First-principles data

At the PBE level, Hf2VNbO8 (hafnium vanadium niobium oxide) (No. 25) shows a density of electronic states g(E) within roughly 0.4 eV on either side of the Fermi level of 0.228 states/eV per atom, an electron spin polarization in an energy window around EF of 69.38 % and a maximum spin magnetic moment on a single atom of 1.685 μ_B.

At the PBEsol level, rutile titanium(IV) oxide (+1% biaxial strain parallel to (001)) shows a strain perpendicular to the (001) plane of -0.619 %.

According to LDA, ZrWO5 (I4mm) (at 2.5 GPa) has an average volume per atom of 18.9 Å3/atom.

At the PBEsol level, palmierite-type strontium orthovanadate shows a computed VBM–CBM gap of 3.66 eV. Experimentally, Sr3V2O8 (R-3m) has an optical gap of 3.75 eV (powder, diffuse reflectance edge).